MS1 run on Ca2ScC3 [Immm] finished: enthalpy of formation = 0.22 eV atom⁻¹
DFT-LDA run on rhombohedral NiPt [R3̄m] finished: density of electronic states g(E) within roughly 0.2 eV on either side of the Fermi level = 1.619 states/eV per atom, ⟨vF⟩ = 3.130 10⁵ m/s, spin polarization near EF = -64.89 %, maximum spin magnetic moment on a single atom = 0.749 μ_B; vs experiment: Ni0.5Pt0.5 (alloy, Fm-3m): ordered moment = 0.28 μB (for Ni, magnetic diffuse neutron scattering)
TPSS run on GaAlP2 [P-4m2], -0.5% biaxial strain in the (001) plane finished: strain energy = 0.548 meV per atom, average in-plane stress (σxx + σyy)/2 (tensile > 0) = -0.695 GPa
rev-vdW-DF2 run on monoclinic Se₂S [C2], -1.2% biaxial strain in the (010) plane finished: strain energy = 1.480 meV per atom, average in-plane stress (σxx + σyy)/2 (tensile > 0) = -0.779 GPa